Calculated properties

## DyTi2Co2 (I4/mmm, #139)
DFT (PBEsol) results
atomic volume: 16.3 A^3/atom

## Sr4ZnIn (P4/mmm), +2.4% uniaxial strain along [001]
SevenNet-0 (machine-learned potential) results
remark: without LO-TO splitting
ω_max(Γ): 101 cm⁻¹

## Sc4As3Se (Pm-3m, #221)
SevenNet-l3i5 (machine-learned potential) results
remark: without LO-TO splitting
ω_max(Γ): 212 cm⁻¹

## Cs3H2F (Immm)
DD-RSH-CAM+SOC results
computed electronic band gap: 5.45 eV

## ordered Hf0.75Ti0.25O2 (C2/m, #12), under biaxial strain of -2.4% in the (001) plane, other dimensions fixed
r2SCAN+D3(BJ) results
ΔE vs. the undeformed cell: 23.67 meV per atom
average in-plane stress (tensile positive): -13.39 GPa

## ScPt2Al (P63/mmc, #194)
PET-OMat-S (machine-learned potential) results
bulk modulus B: 144 GPa

## columbium carbide (NbC) (Pm-3m, #221)
r2SCAN meta-GGA results
atomic volume: 13.9 A^3/atom
measured: NbC (Fm-3m): volume 11.16 Å³/atom (diffraction)

## Ti3B2 (P4/mbm, #127)
HSE06 hybrid DFT results
density of states N(E) averaged over approximately EF ± 0.2 eV: 0.836 states/eV per atom

## CaZrNb2B8 (Immm)
PET-OMat-S (machine-learned potential) results
remark: without LO-TO splitting
ω_max(Γ): 769 cm⁻¹

## dipalladium silicide (Pd2Si) (P-62m, #189)
r2SCAN+rVV10 results
computed electronic band gap: 0.00 eV
measured: band gap 0 eV (a metal, no gap)

## ordered Ba0.5Sr0.5As (P-6m2, #187)
OFR2 results
remark: doubtful: the gap is so narrow that the bands may be inverted
electron effective mass m*: 0.20 m_e

## ZrV2N (P4/nmm)
HSE06 hybrid DFT results
density of states N(E) averaged over approximately EF ± 0.2 eV: 0.680 states/eV per atom